1. gamma-GaSe [R3m]: r2SCANh calculated band gap 1.94 eV [experimental value: band gap 2.0 eV]
2. Ba2PtAl2 [R-3m]: optB88-vdW mean atomic volume 33.6 Å3/atom
3. PtSnSe [Pca2_1]: PBEsol mean atomic volume 20.5 Å3/atom
4. Li2PbGeCl6 [R3]: PBEsol θD^el 175.5 K
5. V4MoAl [P4/mmm]: r2SCAN+rVV10 formation enthalpy -0.14 eV atom⁻¹
6. TaCr2Mn [F-43m]: MACE-MPA-0 (machine-learned potential) formation enthalpy 0.00 eV atom⁻¹
7. ordered Mg0.5Cd0.5Se0.75Te0.25 [Pm]: PBEsol (remark: without LO-TO splitting) ω_max(Γ) 275 1/cm
8. TiTaAl6 [P4/mmm]: PBEsol electronic DOS in a window of about ±0.2 eV centered on the Fermi energy 0.281 states/eV per atom
9. Sr6Ca2N4Se [R3m], ε_biax = -0.8% in the (0001) plane: r2SCANh calculated band gap 0.82 eV
10. NaTlSSe [I2_12_12_1]: r2SCAN crystallographic density Dx 4.711 g cm⁻³, ⟨dNN⟩ 2.635 Å, length of lattice vector a 6.557 Å, unit-cell edge length b 6.692 Å, avg. NN distance at the Na site (4 neighbors) 2.826 Å
11. ordered In0.75Ga0.25Sb [P-43m]: r2SCAN (remark: doubtful: the gap is so narrow that the bands may be crossed or inverted) calculated band gap 0.03 eV
12. Hf3B4 [Immm]: PBEsol (remark: without LO-TO splitting) ω_max(Γ) 742 1/cm
13. Nb2MoIr [Fm-3m]: PBEsol lowest q = 0 optical phonon frequency ν_opt (minus sign if imaginary) 142.1 1/cm, dimensionless electron–phonon coupling λel-ph 1.677, electronic MFP λe (T = 300 K) 2.195 nm
14. K2HgSnSe4 [I-42m], under an applied pressure of 2 GPa: r2SCAN calculated smallest direct gap 2.074 eV
15. Ge2BiSbSe5 [Cm]: PBEsol (remark: without LO-TO splitting) ω_max(Γ) 187 1/cm
16. CsNO2 [Cm]: PBEsol lowest q = 0 optical phonon frequency ν_opt (minus sign if imaginary) 48.84 1/cm, average electronic part of the relative permittivity 2.252, long-wavelength index of refraction (isotropic average) 1.501
17. TiTaSi2 [P2/m]: r2SCAN (remark: doubtful: it includes the strain energy of another functional's geometry) formation enthalpy -0.15 eV atom⁻¹
18. Be4GeSn [R-3m]: PET-OMAD-S (machine-learned potential) lowest q = 0 optical phonon frequency ν_opt (minus sign if imaginary) -93.88 1/cm
19. WTi2VC4 [Pmm2]: HSE12s calculated band gap 0.00 eV
20. SnCSi [P-3m1]: HSE06 C33 268.1 GPa, C44 66.70 GPa, isotropic Poisson ratio (VRH) 0.219, aggregate compressional wave velocity VP 6.600 km s⁻¹, transverse acoustic velocity vT in polycrystalline form 3.958 km s⁻¹, θD^el 504.6 K
21. Cd5HgSSe5 [R3]: PET-MAD-S 1.6 (machine-learned potential) formation enthalpy -0.69 eV atom⁻¹
22. Au2AgCuIn2 [P-4m2]: r2SCAN+rVV10 mean atomic volume 20.6 Å3/atom
23. Ta2Nb2NiPd [P4mm]: MACE-MPA-0 (machine-learned potential) mean atomic volume 16.4 Å3/atom
24. CdIn2SiO6 [R3]: PBEsol Voigt–Reuss–Hill shear modulus 61.37 GPa, aggregate Young's modulus Y (VRH) 164.0 GPa, C11 306.2 GPa, C12 163.6 GPa, C13 97.25 GPa
25. Sn2V2CGe3 [Pmm2]: PET-OMat-S (machine-learned potential) (remark: without LO-TO splitting) ω_max(Γ) 610 1/cm
26. NaKHgTe [F-43m]: HSE06 mean atomic volume 32.5 Å3/atom
27. SnPbGeCSi8 [P1]: HISS (remark: doubtful) calculated band gap 0.49 eV
28. La2LuY3Bi6 [C2/m]: PBEsol formation enthalpy -0.95 eV atom⁻¹
29. CaHfSb [P4/nmm]: LAK (remark: doubtful: it includes the strain energy of another functional's geometry) formation enthalpy -0.63 eV atom⁻¹
30. Ba2Sn3O8 [C2/m]: PBEsol formation enthalpy -2.15 eV atom⁻¹
31. CuNiGaAl [P4mm], on the lattice of PdNiGaAl: PBEsol electronic DOS in a window of about ±0.2 eV centered on the Fermi energy 0.253 states/eV per atom, average vF 8.234 10⁵ m/s, free-carrier plasma energy averaged over all directions 6.555 eV, ab-plane unscreened plasma frequency 6.865 eV, unscreened plasma frequency along c 5.884 eV, product of resistivity and electron mean free path, averaged over directions 10.82 10⁻¹⁶ Ω m²
32. LuTiAl6 [P4/mmm]: MACE-MPA-0 (machine-learned potential) formation enthalpy -0.38 eV atom⁻¹